Simulation summary

Q: What does r2SCANh give for NbFeOsAl in F$\bar{4}$3m, no. 216?
A: The formation energy is -0.4 eV/atom.

Q: What does r2SCAN meta-GGA give for FeTa$_{35}$N$_{18}$ in Cm, no. 8?
A: The formation energy is -1.0 eV/atom.

Q: What does HSE06 hybrid DFT give for SnSi$_{2}$O$_{5}$ in P2$_{1}$/c, no. 14?
A: The formation energy is -2.5 eV/atom.

Q: What does r2SCAN meta-GGA give for LaCoO$_{3}$ in P2$_{1}$/m, no. 11?
A: The formation energy is -2.5 eV/atom.
In the lab, LaCoO3 (R-3c) shows a formation enthalpy of -1232 kJ/mol (powder, 298.15 K, acid solution calorimetry).

Q: What does vdW-DF-cx give for W$_{4}$As$_{3}$S$_{8}$ in P$\bar{3}$, no. 147?
A: The formation energy is -0.7 eV/atom.

Task: estimate the r2SCAN meta-GGA result for Li12Cu5MgAl15Se7S25 in P1.
Answer: formation energy -1.3 eV/atom

Q: What does r2SCAN meta-GGA give for Hf$_{2}$TaWC$_{4}$ in P6$_{3}$/mmc, no. 194?
A: The formation energy is -0.8 eV/atom.

Q: What does r2SCAN meta-GGA give for Cs$_{2}$Rb$_{2}$Ge$_{4}$Ta$_{2}$O$_{15}$ in C2, no. 5?
A: The formation energy is -2.3 eV/atom.